Crystal & Space group & Case & Method & Remark & Result & lab value \\
\hline
wurtzite AlN with 27.1% Sc on the cation sublattice & - & (0001) film, 0% epitaxial strain, one Al35Sc13N48 SQS supercell & LDA & not checked against measurements & lattice constant a 3.211 Å; lattice constant c 4.947 Å & - \\
perovskite KNbO3 & - & (001) film at 0% biaxial strain, space group R3m, pseudocubic axes a ≤ b & PBEsol & not checked against measurements & lattice constant a 4.005 Å; lattice constant b 4.005 Å; lattice constant c 4.005 Å; volume per formula unit 64.23 Å³; mean bond angle at the anions that join octahedra 171.8 degrees; largest deviation of a cell angle from 90° 0.1 degrees & - \\
wurtzite AlN with Zr on 6.25% of the cation sites and compensating vacancies on 2.08% of the cation sites & - & stress-free, one quasi-random Al44Zr3N48 cell & PBEsol & not checked against measurements & lattice constant a 3.158 Å; lattice constant c 4.960 Å & - \\
polar Pca2₁ phase of HfO2 with 3.12 cat.% Gd and 3.12 cat.% Ta & - & cell and ions relaxed to zero stress, single Hf30GdTaO64 SQS cell & r²SCAN+rVV10 & not checked against measurements & lattice constant a 5.239 Å; lattice constant b 5.027 Å; lattice constant c 5.052 Å & - \\
anatase TiO2 co-doped with 1 Al and 1 Ta on Ti sites per 8 formula units & - & lowest-energy configuration in the search, zero-stress geometry, symmetry P-42m, a ≤ b along the parent anatase axes & r²SCAN+rVV10 & not checked against measurements & lattice constant a 3.769 Å; lattice constant b 3.769 Å; lattice constant c 9.559 Å; volume per formula unit 33.94 Å³ & - \\
wurtzite-type AlN with boron substituted on 8.33% and yttrium on 8.33% of the cation sites & - & cell and ions relaxed to zero stress, single Al40B4Y4N48 SQS cell & LDA & not checked against measurements & lattice constant a 3.111 Å; lattice constant c 4.921 Å & - \\
LuRh3C & Pm-3m & - & r2SCAN & - & lattice constant a 4.118 Å & - \\
CrB-type niobium monoboride & - & cell edges c, a, b in order of increasing length & PBEsol & - & lattice constant a 3.277 Å; lattice constant b 8.690 Å; lattice constant c 3.152 Å & a = 3.296, b = 8.722, c = 3.165 Å (polycrystal, 295 K, powder X-ray diffraction, on the paper's own axes) \\